Computed values

With r²SCAN, we obtain for the (010) surface of FrRbO4 [C2/m] (4.3 Å film) a calculated band gap of 0.00 eV.

Calculations on a substitutional chromium impurity at the titanium site in orthorhombic perovskite BaTiO3 (1 in 8) with B3LYP (remark: doubtful: the cell isn't fully relaxed) yield a calculated width of the largest electronic gap close to EF of 2.875 eV, a calculated energy gap between occupied and unoccupied states of 2.875 eV, a total magnetization of the cell of 2 μB and a largest local spin magnetic moment μ_spin of 1.672 μB. As measured, undoped BaTiO3 (perovskite) has a band gap of 3.4 eV (thermal gap (electron-hole ionisation enthalpy), extrapolated to 0 K).

With GGA-PBEsol, we obtain for tetragonal YFe2Ga2C [P4/mmm] a N(E) within ~0.4 eV of EF of 0.656 states/eV per atom.

Calculations on tetragonal Y3RuNi2 [P4/mmm] with GGA-PBEsol yield a bulk elastic modulus of 102 GPa.

Calculations on a substitutional tungsten impurity at the hafnium site in orthorhombic HfCoSi [Pnma] (1 in 8) with HSE03 yield a N(E) within ~0.4 eV of EF of 0.430 states/eV per atom.

With r²SCAN, we obtain for a neutral Fe vacancy in Fe3GaSn2 [P6/mmm] (36-atom cell) a mean outward displacement of first-shell atoms from the defect site of -0.011 Å and a largest host-atom relaxation distance of 0.065 Å.

With HISS, we obtain for tetragonal K2LiScCl6 [I4/m] (remark: doubtful) a directionally averaged hole effective mass (harmonic mean) of 1.846 mₑ.

Calculations on the (11-20) facet of trigonal Au3In4Bi3 [P3m1] (6.7 Å film) with GGA-PBEsol (remark: doubtful) yield a N(E) within ~0.2 eV of EF of 0.275 states/eV per atom.

Calculations on the (110) facet of half-Heusler LuPtSb [F-43m] (13.7 Å film) with HISS yield a vacuum work function of 3.69 eV.

With DFT-LDA, we obtain for the (100) facet of orthorhombic MgSn2Sb2 [Cmc21] (7.1 Å film) a N(E) within ~0.2 eV of EF of 0.266 states/eV per atom.

With PET-OMat-S (machine-learned potential), we obtain for CrAu4 [I4/m] a volume per atom of 17.3 Å3/atom.

With MACE-MPA-0 (machine-learned potential), we obtain for the (100) facet of tetragonal BaPdGeSi2 [I4mm] (8.8 Å film) a surface energy of 0.71 J/m^2.

Calculations on monoclinic InSnAu4Sb2Bi4 [Pm] with MACE-MPA-0 (machine-learned potential) yield a bulk elastic modulus of 51 GPa.

With GGA-PBEsol, we obtain for orthorhombic ScCuGa2 [Cmcm] (remark: without LO-TO splitting) an ω_max(Γ) of 253 cm-1.

With PET-MAD-S 1.6+D3(BJ) (machine-learned potential), we obtain for monoclinic Sr2Ca4SeTe5 [C2/m] a volume per atom of 32.3 Å3/atom.

Calculations on orthorhombic Zr4TiAl3 [Fmmm] with GGA-PBEsol yield a volume per atom of 19.0 Å3/atom.

With r²SCAN, we obtain for the (010) facet of monoclinic AgCdInSe3 [Cm] (8.5 Å film) a VBM depth below vacuum of 5.80 eV.

Calculations on tetragonal InGa2Sn [P4/nmm] with GGA-PBEsol (remark: doubtful) yield a N(E) within ~0.4 eV of EF of 0.512 states/eV per atom.

With PET-OMat-S (machine-learned potential), we obtain for Ta2MoAl8Ni [P3m1] a formation energy of -0.24 eV atom⁻¹.

Calculations on orthorhombic ScInGaAl2N5 [C2221] with MS0 (remark: doubtful: it includes the strain energy of another functional's geometry) yield a formation energy of -1.00 eV atom⁻¹.

Calculations on a nanosheet of AsP with HSE yield a VBM depth below vacuum of 6.29 eV.

With HSE, we obtain for the (11-20) surface of Ga5P2Sb3 [R3m] (4.1 Å film) a calculated direct gap Eg,dir of 2.203 eV. Experiment gives GaP0.40Sb0.60 (alloy, zinc blende, F-43m) a band gap of 1.04 eV (film, 300 K, spectroscopic ellipsometry).

Calculations on the (10-10) facet of hexagonal PdNi5 [P-62m] (7.5 Å film) with HSE12s yield a N(E) within ~0.2 eV of EF of 0.258 states/eV per atom, a spin polarisation in the vicinity of the Fermi level of 19.76 % and a largest local spin magnetic moment μ_spin of 1.041 μB.

With SevenNet-0+D3(BJ) (machine-learned potential), we obtain for rhombohedral Sr3In4O9 [R32] a formation energy of -2.13 eV atom⁻¹.